{"formula": "ferroelectric LiNbO3", "sg": "R3c", "xc": "HSE06", "theoretical E_gap [eV]": 5.1, "measured": "band gap = 4.0 eV (approximate value)"}
{"formula": "Zn2TeS", "sg": "Cm", "xc": "HSE06", "theoretical E_gap [eV]": 2.1, "measured": "ZnS0.5Te0.5 (alloy): band gap = 2.36 eV"}
{"formula": "As2Te3", "sg": "#62", "xc": "HSE06+D3", "theoretical E_gap [eV]": 0.5, "measured": "As2Te3 (amorphous): optical gap = 0.82 eV (298 K, Tauc gap)"}
{"formula": "MnPdO4", "sg": "#14", "xc": "r²SCAN", "theoretical E_gap [eV]": 0.5}
{"formula": "AlMoO3", "sg": "C2/c", "xc": "r2SCAN+U", "theoretical E_gap [eV]": 3.2}
{"formula": "rhombohedral YOF", "sg": "#166", "xc": "DD-r2SCANH with spin-orbit coupling", "theoretical E_gap [eV]": 8.2, "measured": "band gap = 7.2 eV (powder)"}
{"formula": "dimorphite (As4S3)", "sg": "#62", "xc": "HSE06", "theoretical E_gap [eV]": 2.8}
{"formula": "CaCdF4", "sg": "#123", "xc": "r2SCAN+rVV10", "theoretical E_gap [eV]": 5.0}
{"formula": "Sc2CBr2", "sg": "#166", "xc": "HSE06+D3", "theoretical E_gap [eV]": 1.4}
{"formula": "hexagonal InGaO3", "sg": "P63/mmc", "xc": "DD-r2SCANH with spin-orbit coupling", "theoretical E_gap [eV]": 4.3, "measured": "InGaO3 (β-Ga2O3 type, C2/m): band gap = 3.3 eV (approximate)"}
{"formula": "orthorhombic perovskite SrZrO3", "sg": "#62", "xc": "HSE06", "theoretical E_gap [eV]": 5.3}
{"formula": "zircon-type ThSiO4", "xc": "r²SCAN", "theoretical E_gap [eV]": 5.6}
{"formula": "GaSI", "sg": "#88", "xc": "r2SCAN+rVV10", "theoretical E_gap [eV]": 2.6}
{"formula": "defect chalcopyrite ZnGa2Te4", "xc": "r²SCAN", "theoretical E_gap [eV]": 1.5, "measured": "band gap = 1.35 eV (defect chalcopyrite, 298 K, structure assignment uncertain)"}
{"formula": "KNa2P", "sg": "#59", "xc": "HSE06", "theoretical E_gap [eV]": 0.9}
{"formula": "Ti(NO3)4", "sg": "#14", "xc": "HSE06+D3", "theoretical E_gap [eV]": 4.8}
{"formula": "V6MnSi", "sg": "Pm-3", "xc": "r²SCAN", "theoretical E_gap [eV]": 0.0}
{"formula": "Zr3MoN6", "sg": "#36", "xc": "G0W0 with spin-orbit coupling", "theoretical E_gap [eV]": 2.4}
{"formula": "xenotime-type LuAsO4", "xc": "HSE06", "theoretical E_gap [eV]": 6.0}
{"formula": "MgCdSn2P4", "sg": "I-4", "xc": "HSE06", "theoretical E_gap [eV]": 1.7}
{"formula": "Y4Al2O9", "sg": "#14", "xc": "HSE06", "theoretical E_gap [eV]": 6.0}
{"formula": "Hf2ZrN4", "sg": "#63", "xc": "HSE06", "theoretical E_gap [eV]": 0.7}
{"formula": "PbGeO3", "sg": "#148", "xc": "r²SCAN", "theoretical E_gap [eV]": 3.2, "measured": "PbGeO3 (phase not stated): optical gap = 3.94 eV (powder, nanostructure, flower-like microstructures of nanorods 100-300 nm wide, optical absorption edge)"}
{"formula": "ordered MgTe0.5Se0.5", "sg": "#160", "xc": "TASK", "theoretical E_gap [eV]": 4.0}
{"formula": "ZnBe3Se4", "sg": "P-43m", "xc": "HSE06", "theoretical E_gap [eV]": 3.6}
{"formula": "InAsO3", "sg": "#62", "xc": "DD-r2SCANH with spin-orbit coupling", "theoretical E_gap [eV]": 4.1}
{"formula": "Tl3PrS3", "sg": "#148", "xc": "HSE06", "remark": "4f levels left out", "theoretical E_gap [eV]": 2.2}
{"formula": "Ag2BeSnS4", "sg": "#121", "xc": "DD-RSH-CAM with spin-orbit coupling", "theoretical E_gap [eV]": 1.9}
{"formula": "half-Heusler ScNiSb", "sg": "#216", "xc": "HSE06", "theoretical E_gap [eV]": 0.4, "measured": "band gap = 0.38 eV (Arrhenius fit of resistivity)"}
{"formula": "LaPrS3", "sg": "#62", "xc": "HSE06", "remark": "4f levels left out", "theoretical E_gap [eV]": 1.6}
{"formula": "Ruddlesden-Popper Ba2ZrS4", "xc": "DD-r2SCANH with spin-orbit coupling", "theoretical E_gap [eV]": 1.7}
{"formula": "Ca9Fe2N8", "sg": "#12", "xc": "r²SCAN", "theoretical E_gap [eV]": 0.2}